{"formula": "Sr2SeO", "sg": "P4/mmm, #123", "xc": "DFT-PBE", "V/N [Å^3/atom]": 25.3}
{"formula": "rock-salt HfC", "sg": "Fm-3m", "xc": "DFT-PBE", "V/N [Å^3/atom]": 12.5}
{"formula": "TiSiC2", "sg": "P3m1", "case": "+2% uniaxial strain along [0001]", "xc": "PET-OMAD-S (machine-learned potential)", "V/N [Å^3/atom]": 11.7}
{"formula": "HfTiGe", "sg": "R3m, #160", "xc": "DFT-PBEsol", "V/N [Å^3/atom]": 19.2}
{"formula": "L12 ZrAl3", "xc": "DFT-PBE", "V/N [Å^3/atom]": 17.3, "experiment": "ZrAl3 (I4/mmm): volume = 17.28 Å³/atom (diffraction)"}
{"formula": "InPd", "sg": "P-6m2, #187", "xc": "PET-OMat-S (machine-learned potential)", "V/N [Å^3/atom]": 18.8}
{"formula": "zinc-blende ZnSe", "sg": "F-43m, #216", "xc": "PBE+SOC", "V/N [Å^3/atom]": 24.2, "experiment": "volume = 22.55 Å³/atom (diffraction)"}
{"formula": "Ag3Sn", "sg": "Pm-3m", "xc": "RPBE", "V/N [Å^3/atom]": 20.1, "experiment": "Ag3Sn (Pmmn): volume = 18.49 Å³/atom (diffraction)"}
{"formula": "ZnTe", "sg": "F-43m, #216", "case": "under an applied pressure of 3 GPa", "xc": "bond-order (force field)", "V/N [Å^3/atom]": 26.2, "experiment": "ZnTe (F-43m) at ambient pressure: volume = 28.22 Å³/atom (diffraction)"}
{"formula": "HfPdSi", "sg": "F-43m, #216", "xc": "rev-vdW-DF2", "V/N [Å^3/atom]": 18.5, "experiment": "HfPdSi (Pnma): volume = 16.05 Å³/atom (diffraction)"}
{"formula": "CsAu", "sg": "Pm-3m", "case": "+1.2% biaxial strain in the (110) plane", "xc": "DFT-PBEsol", "V/N [Å^3/atom]": 36.3, "experiment": "unstrained CsAu (Pm-3m): volume = 38.71 Å³/atom (diffraction)"}
{"formula": "2H-SiC", "sg": "P63mc", "xc": "PET-OMAD-S (machine-learned potential)", "V/N [Å^3/atom]": 10.4, "experiment": "volume = 10.34 Å³/atom (diffraction)"}